According to BEEF-vdW, Nb2SiC (space group #194) has an atomic volume of 14.0 A^3/atom. According to HISS, CuPtAl3 (space group #10) (1 + 1 superlattice) has an atomic volume of 15.3 A^3/atom. At the SevenNet-l3i5 (machine-learned potential) level, K4Sn4As2SbP (space group Cm) shows an atomic volume of 33.5 A^3/atom. According to r2SCAN, Ca2ZrPbO6 (space group #12) has an atomic volume of 13.6 A^3/atom. At the PBEsol+D3 level, BaCa2Mg (space group P4mm) shows an atomic volume of 39.1 A^3/atom. According to r2SCAN+SOC, BaAg2ZnGe (space group #44) has an atomic volume of 23.2 A^3/atom. According to rMS-RPBEl, Ti2WAl2Ga (space group #12) has an atomic volume of 16.2 A^3/atom. According to SevenNet-l3i5 (machine-learned potential), V2SnSb (space group #47) (1 + 1 superlattice) has an atomic volume of 19.6 A^3/atom. According to LDA, MnNiS2 (space group #115) has an atomic volume of 15.2 A^3/atom. According to r2SCAN, RbAgC2 (space group P42/mmc) has an atomic volume of 26.9 A^3/atom. At the PBEsol level, alpha-titanium (space group #194) shows an atomic volume of 16.6 A^3/atom. Experimentally, Ti (P63/mmc) has a volume of 17.64 Å³/atom (diffraction). According to r2SCAN, ordered AlSb0.5As0.5 (space group #187) (1 + 1 superlattice) has an atomic volume of 20.7 A^3/atom. At the MACE-MPA-0 (machine-learned potential) level, ordered Ag2In0.5Ga0.5 (space group #38) (1 + 1 superlattice) shows an atomic volume of 18.7 A^3/atom. At the PET-MAD-S 1.6 (machine-learned potential) level, IrIn4 (space group #69) shows an atomic volume of 24.2 A^3/atom. According to PET-OMat-S (machine-learned potential), NiPtAuZn (space group #123) (2 + 2 superlattice) has an atomic volume of 14.5 A^3/atom. At the HSE06 level, indium(I) sulfide (space group #166) shows an atomic volume of 25.3 A^3/atom.